Computed values

formula, space group, system, method, result, expt.
NaVO3, R3c, -, HSE06 hybrid DFT, calculated E_g 3.44 eV, "NaVO3 (C2/c): band gap 3.1 eV (powder, 295 K, diffuse reflectance)"
Ag6Sn3Ge3Si4P12, Cm, (21-1) surface, r²SCAN+rVV10, surface energy per unit area 1.02 J/m2, -
Mg3IrPt2Bi3, P3m1, -, r²SCAN+rVV10, calculated density 10.73 g/cm^3; decomposition energy (negative if stable) 31 meV atom⁻¹; cohesive energy (E_coh) 4.10 eV atom⁻¹; Fermi-level density of states 0.38 per eV per atom, -
Mg7Ga3Sb3S7, Pmm2, -, r2SCAN meta-GGA, net spin moment 0.00 μB per atom, -
Sc3InS6, R3, -, r2SCAN meta-GGA, formation energy -1.79 eV atom⁻¹, -
PtSnO4, Pnma, temperature: 300, HSE06 hybrid DFT, "lattice thermal conductivity (LTC) along the highest-LTC direction, HSE06-BTE, 300 K 102.68 W/m·K; HSE06-BTE average κ_lat at room temperature with no isotope scattering 50.62 W/m·K; relative weight of the four-phonon channel in the scattering of phonons that carry heat, from HSE06-based Boltzmann transport at room temperature 4.0 %; MFP below which phonons contribute 50% of κ_lat at room temperature (HSE06, BTE) 146.1 nm; κ_L along a at room temperature (HSE06, BTE) 34.96 W/m·K; b-axis lattice thermal conductivity at room temperature (HSE06, phonon BTE) 102.68 W/m·K", -
Li3P, Fm-3m, -, r²SCAN+rVV10, incompressibility 47 GPa, "Li3P (hexagonal Na3As-type, P63/mmc): bulk modulus 30 GPa (powder, 300 K, XRD pressure-volume data)"
Cu3Au2 (105) surface, I4/mmm, -, r²SCAN+rVV10, surface energy per unit area 1.61 J/m2, Cu0.6Au0.4 (alloy): mean surface energy 0.93 J/m² (1123 K)
brookite TiO2, -, "gap: HSE06, wavelength: 589, thickness: 500", "an independent-particle absorption spectrum (r²SCAN, shifted to HSE06's gap)", calculated blueshift of the optical absorption onset from the electronic band gap 0.23 eV; n at 589 nm 2.46; birefringence Δn at 589 nm 0.093, "refractive index 2.7 (brookite), size of the birefringence 0.117 (brookite, single crystal, at 589 nm)"
KTe2, C2/c, -, r2SCAN meta-GGA, "hyperbolic window width ΔE 2.62 eV; C* 1; CIELAB lightness 81; a* (+ red, − green) 0.00; yellowness (b*) 1; solar absorption efficiency of a flat surface 44 %", -
AgInTe2, I-42d, -, r²SCAN+rVV10, incompressibility 45 GPa, bulk modulus 34.01 GPa (powder)
ScNb3O6, R32, -, HSE06 hybrid DFT, calculated E_g 1.76 eV, -
MgIn2P12N22, Pm, temperature: 300, Boltzmann equation in r²SCAN, "average κ_L at room temperature (BTE, r2SCAN) 19.37 W/m·K; r2SCAN BTE phonon thermal conductivity κ_ph in the direction of poorest heat conduction at room temperature 3.66 W/m·K; lattice thermal conductivity anisotropy ratio κ_max/κ_min at room temperature (BTE, r2SCAN) 8.48; average frequency-normalised phonon linewidth at room temperature (Boltzmann transport, r2SCAN) 0.59 %; off-diagonal fraction κ_OD/κ_L at room temperature (BTE, r2SCAN) 1.53 %", -
LaOS, Cmce, -, r2SCAN meta-GGA, incompressibility 93 GPa, -
Cr2BeSi3, P3112, -, r2SCAN meta-GGA, largest local moment 1.01 μ_B; μ_0M 0.27 T; absolute value of the spin polarization at E_F 14 %; energy change from FM to the most stable non-FM ordering 12 meV per magnetic atom, -
Hf3TiNbN5, Cm, -, isotropic Eliashberg theory in r²SCAN, "superconducting critical temperature T_c (isotropic Migdal–Eliashberg, r2SCAN) 10.1 K", -
BeGaNS, P3m1, -, r2SCAN meta-GGA, formation energy -0.89 eV atom⁻¹, -
Na4AgAu, P4/mcc, -, r²SCAN+rVV10, formation energy -0.10 eV atom⁻¹, -
VBO4, P3121, -, r2SCAN meta-GGA, net spin moment 0.00 μB per atom, -
MgMnTeO6, P312, -, r²SCAN+U, modulus of rigidity (G) 78 GPa; modulus of elasticity 196 GPa, -
TlAgBi2Se4, R-3m, "temperature: 600, bands: hse06, carriers: electrons, doping: 19", "AMSET without the carriers' screening of phonons (r²SCAN's bands fitted to HSE06's, with spin-orbit coupling)", "μ_e (AMSET, 600 K) 51 cm²/(V s); electron mobility μ_e at 600 K along the second-highest-mobility axis (AMSET) 74 cm²/(V s); relative contribution of polar optical phonons to electron scattering in the pure crystal at 600 K 95 %; electron POP scattering rate at 600 K (undoped crystal) 110.8 per ps; electron mobility at n = 10¹⁹ cm⁻³ and 600 K (AMSET) 49 cm²/(V s); σ (AMSET, n_e = 10¹⁹ cm⁻³, T = 600 K) 79 S/cm", -
Ti2B2C, P63/mmc, (10-13) surface, DFT (PBEsol), surface energy per unit area 3.39 J/m2, -
alpha-SnSe, Pnma, (110) surface, r²SCAN+rVV10, surface energy per unit area 0.41 J/m2, -
Li2Ta2OSeF8, P4/n, -, r²SCANh, calculated direct gap E_g^dir 4.03 eV; calculated density 4.66 g/cm^3, -
Y2Sb2B3N3Te6 (0001) surface, P3, -, r²SCAN+rVV10, surface energy per unit area 0.18 J/m2, -
Zn3Te2S, Cmc21, -, r²SCANh, formation energy -0.72 eV atom⁻¹, -
Sc3SiN, Pm-3m, -, r2SCAN meta-GGA, net spin moment 0.00 μB per atom, -
P, Cmc21, -, HSEsol, atomic volume 22.2 A^3/atom, "P (Cmce): volume 19.03 Å³/atom (293 K, diffraction)"
Lu2MgO4 (311) surface, Fd-3m, -, r2SCAN meta-GGA, surface energy per unit area 1.40 J/m2, -
MgPt2Be2 (210) surface, P42/mnm, -, DFT (PBEsol), vacuum work function 3.95 eV, -
CaMgSi, Pnma, -, r2SCAN meta-GGA, formation energy -0.51 eV atom⁻¹, -
InSiPS, Pmn21, -, TASK, TASK-calculated energy separation between the lowest direct gap and the fundamental gap 0.38 eV, -